Simulation summary

formula & symmetry & case & experiment & method & remark & result \\
\hline
TaW$_{2}$Mo$_{8}$ (001) surface & #12 & film 5.9 angstroms in thickness & - & r²SCAN & - & theoretical band gap E$_{g}$ 0.00 eV \\
CdAt2 & R-3m & sheet, 2 layers & - & TASK & - & hole effective mass (harmonic mean over directions) 0.703 m0 \\
UNi2 & P63/mmc & - & formation enthalpy = -113.7 kJ/mol (295 K, solution calorimetry in liquid aluminium) & r²SCAN & doubtful: it includes the strain energy of another functional's geometry & E$_{f}$ -0.23 eV/atom \\
SrThBr$_{6}$ & - & iodine substituting for bromine (IBr) (next to 2 Th) in a sheet, sublattice concentration 1/24 & - & PET-OMat-S (machine-learned potential) & - & substitution energy 0.71 eV \\
ZrIr2Pd & P4/mmm & Hf substituting for Zr, 1 in 8 & - & GGA-PBEsol & - & substitution energy -0.15 eV \\
Sn3O4 & P21/c & As substituting for O (site 1 of 2), 1 in 16 & - & r2SCAN+D3(BJ) & doubtful: the moment doesn't fit the electron count, so bands are partly filled on this k-mesh & total magnetic moment per cell 0.852 μB; largest on-site spin moment 0.179 μB \\
tetragonal InNiRh₂B & P4/mmm & neutral missing In atom (v_In), 30-atom supercell & - & TM & - & mean density of states in a window of roughly ±0.4 eV centred on E$_{F}$ 0.709 states/eV per atom \\
HfZrTa2Te8 & P-3m1 & neutral Ta vacancy, 36-atom cell & - & r2SCAN+D3(BJ) & - & average nearest-neighbor outward relaxation at the defect site -0.088 Å; largest displacement magnitude among host-lattice atoms 0.132 Å \\
ScZr$_{2}$In$_{3}$ & #65 & - & - & HSE & - & mean density of states in a window of roughly ±0.2 eV centred on E$_{F}$ 0.633 states/eV per atom \\
Hf3Rh2PdAl3 & P31m & neutral Rh-on-Al antisite, 27-atom cell & - & GGA-PBEsol & - & mean density of states in a window of roughly ±0.4 eV centred on E$_{F}$ 0.573 states/eV per atom \\
NaCl-type GaN & - & aluminum substituting for gallium (AlGa), with 6.25% aluminum & undoped GaN (2H, P63mc): band gap = 3.39 eV (300 K) & HISS & - & theoretical widest band gap in the vicinity of the Fermi level 2.784 eV; theoretical E$_{LUMO}$ − E$_{HOMO}$ 2.784 eV \\
ScRu$_{6}$P$_{4}$ & #187 & neutral ruthenium vacancy (VRu) (4-fold site), 33 atoms per supercell, pure elements as reference & - & r²SCAN & - & formation enthalpy 1.37 eV \\
Mg3CdZn4O8 & C2 & - & - & r²SCAN & - & E$_{f}$ -2.00 eV/atom \\
Sr4Pd3Au5Sn2Ge6 & Fmm2 & - & - & r²SCAN & - & atomic volume 21.7 A^3/atom \\
CrHfCN & #8 & neutral carbon vacancy (VC), 32 atoms per supercell, pure elements as reference & - & mBEEF & doubtful: it includes the strain energy of another functional's geometry & formation enthalpy 1.58 eV \\
ordered HgS$_{0.125}$Te$_{0.875}$ & #42 & - & - & vdW-DF3-opt2 & - & theoretical E$_{LUMO}$ − E$_{HOMO}$ 0.000 eV \\
Mg$_{2}$Hg$_{2}$Se$_{3}$S & #6 & - & - & mBEEF & - & average electron effective mass 0.16 m0 \\
Sc$_{6}$Zn$_{5}$Si & #65 & neutral scandium vacancy (VSc) (8-fold site), supercell of 36 atoms & - & HISS & - & mean density of states in a window of roughly ±0.4 eV centred on E$_{F}$ 0.469 states/eV per atom \\
K$_{2}$Li$_{3}$AgV$_{2}$O$_{8}$ & #81 & - & - & r²SCAN & doubtful & hole effective mass (harmonic mean over directions) 5.504 m0 \\
wolframite-type NiMoO4 & P2/c & Re substituting for Ni, 1 in 4 & - & GGA-PBEsol & not the ground state; doubtful & substitution energy -0.33 eV \\
Sr$_{3}$Ir$_{4}$Ga$_{4}$ & #121 & - & - & r2SCAN+SOC & - & mean density of states in a window of roughly ±0.4 eV centred on E$_{F}$ 0.511 states/eV per atom \\
HfZrTi$_{2}$Sn$_{2}$S$_{12}$ & #1 & - & - & LDA & doubtful: it includes the strain energy of another functional's geometry & ΔH$_{mix}$ relative to HfTiSnS$_{6}$ (Cm) and ZrTiSnS$_{6}$ (Cm) 0.146 meV per atom \\
BiAcLi$_2$RbSb & C2/m, #12 & - & - & mBEEF & - & hole effective mass (harmonic mean over directions) 0.276 m0 \\
K2SeSO8 & P1 & - & - & r²SCAN & - & Debye temperature from elastic constants 255.9 K \\